DFT results

With PBE+D3, we obtain for the Al₂GaSb₂As(100) surface [Imm2] (8.6 Å thick film) an electron affinity of 3.83 eV.
Calculations on an atomically thin sheet of β-Nb₃Br₈ (2L) with DFT-HSE06 yield an electron affinity of 4.29 eV.
Calculations on the SnPbSSe(112̄0) surface [R3m] (6.3 Å thick film) with DFT-PBEsol yield an electron affinity of 3.99 eV.
Calculations on a (112̄0)-cut slab of MgCsCl₃ (thickness ≈ 7 Å, indices referred to the ordered cell, H substituted for the outermost Cl) with DFT-PBE yield an electron affinity of 1.18 eV.
With DFT-HSE06, we obtain for the (11-20) surface of Al2NP [P3m1] (7.0 Å film) an electron affinity of 3.41 eV.
Measurements on GeSe (Pnma) find an electron affinity of 4.27 eV (ionisation energy less the band gap). With DFT (LDA), we obtain for an atomically thin sheet of α-GeSe (1L) an electron affinity of 3.53 eV.
In experiments on ZnS (phase not stated), the electron affinity is 3.9 eV (300 K). With DFT (LDA), we obtain for the 9R-ZnS(112̄0) surface (3.7 Å thick film) an electron affinity of 3.38 eV.
With DFT (LDA), we obtain for an atomically thin sheet of Sc₂Ge₂S₅ [P3̄m1] (1L) an electron affinity of 5.20 eV.
With HSE06@PBE, we obtain for a (110) film of InAs (about 9 Å thick, with N for the outermost As) an electron affinity of 5.14 eV.
In experiments on SnSe (orthorhombic (GeS-type, Pnma)), the electron affinity is 4.03 eV ((100) face, photoemission plus optical absorption). Calculations on an atomically thin sheet of α-SnSe (2L) with rev-vdW-DF2 yield an electron affinity of 3.72 eV.
With PBE+D3(BJ), we obtain for a (101̄0)-cut slab of MgTe (~7 Å thick) an electron affinity of 4.28 eV.
In experiments on PbS (Fm-3m), the electron affinity is 4.6 eV (300 K). With rSCAN, we obtain for the (110) surface of galena (PbS) [Fm-3m] (8.5 Å film) an electron affinity of 3.26 eV.